LiMnO<sub>2</sub> in P2/c, #13, neutral Li self-interstitial (Li<sub>i</sub>), 32-atom cell by hybrid DFT (HSE06) (remark: doubtful) → total magnetic moment per cell 1 μB
TaV<sub>3</sub>Nb<sub>2</sub>N<sub>6</sub> in P-6, #174 by PET-OMat-S (machine-learned potential) → G<sub>Hill</sub> 153.7 GPa, Young's modulus (Voigt–Reuss–Hill average) 392.7 GPa, frequency of the highest optical mode at Γ in the computed cell 698.5 cm⁻¹, energy relative to the composition-weighted average of Ta<sub>2</sub>NbN<sub>3</sub> and V<sub>2</sub>NbN<sub>3</sub> in their P-62m forms -12.51 meV atom⁻¹, Poisson's ratio from the Hill-averaged bulk and shear moduli 0.277, speed of sound (longitudinal, polycrystalline) 7.978 km s⁻¹
KNa<sub>3</sub>Te<sub>2</sub> in P-4m2, #115 by DFT (LDA) → energy relative to the composition-weighted average of K<sub>2</sub>Te and Na<sub>2</sub>Te in their Fm-3m forms 26.96 meV atom⁻¹
Cu in Fm-3m by DFT (PBEsol) → electronic density of states near the Fermi level (within about 0.2 eV) 0.307 states/eV per atom, average v<sub>F</sub> 10.81 10⁵ m/s
YVRu<sub>2</sub> in P4/mmm, #123 by DFT (PBE) (remark: doubtful: it includes the strain energy of another functional's geometry) → formation enthalpy -0.21 eV atom⁻¹
CdSb(0 0 1) in Pbca, #61, 17.1 Å film by revPBE → ionization potential (IP) 4.29 eV
Ge4OS3 in Pm, In substituting for Ge (site 2 of 4), 6.25% In by rev-vdW-DF2 → cell parameter a 4.487 Å, unit-cell parameter b 3.573 Å, c-axis length 9.993 Å, doped-site bond distance d<sub>avg</sub>, averaged over the 3 nearest neighbours 2.601 Å, ΔV/V (per-atom volumes) 1.149 %
Hf<sub>3</sub>ZrSe<sub>4</sub>Te<sub>4</sub> in Cm, #8 by MACE-MPA-0 (machine-learned potential) (remark: doubtful: it includes the strain energy of another functional's geometry) → formation enthalpy -1.08 eV atom⁻¹
tetragonal MoO<sub>2</sub> by MACE-MPA-0 (machine-learned potential) → average volume per atom 12.2 Å^3/atom; vs observed: volume 11.02 Å³/atom (diffraction)
NiAs-type PtBi(10-10), 15.1 Å film by DFT (PBEsol) → calculated energy band gap 0.00 eV; vs observed: bulk PtBi (B8_1, P63/mmc): band gap 0 eV (a metal, no gap)
ilmenite-type MgGeO<sub>3</sub>(0001) in R-3, #148, 13.8 Å film by PBE+rVV10L (remark: doubtful: it includes the strain energy of another functional's geometry) → γ<sub>surf</sub> 1.19 J m-2
PtPdGeSi in Pmn21 by r2SCAN+rVV10 (remark: doubtful: it includes the strain energy of another functional's geometry) → formation enthalpy -0.55 eV atom⁻¹
InGaSe<sub>2</sub> in R3m, #160, two-dimensional crystal, 1 layer by PBE+D3(BJ) (remark: doubtful) → electron affinity χ 4.24 eV
ScInAlN<sub>3</sub>(11-20) in P3m1, #156, 9.4 Å film by rev-vdW-DF2 (remark: doubtful: it includes the strain energy of another functional's geometry) → γ<sub>surf</sub> 2.20 J m-2
TaW<sub>2</sub>Mo(0 0 1) in C2/c, #15, 4.5 Å film by DFT (PBEsol) → γ<sub>surf</sub> 3.21 J m-2
hcp Ir in P63/mmc, neutral Ir interstitial, 36-atom cell, from the pure elements by DFT (PBEsol) → defect formation enthalpy ΔH<sub>f</sub> 10.19 eV